Benchmark for breathing pyrochlore CuGaCr4S8

Lattice constant a. Calculations give 9.976 Å with PBE. Experiment gives 9.907 Å (cubic breathing pyrochlore (A-site ordered spinel), 35 K, powder XRD).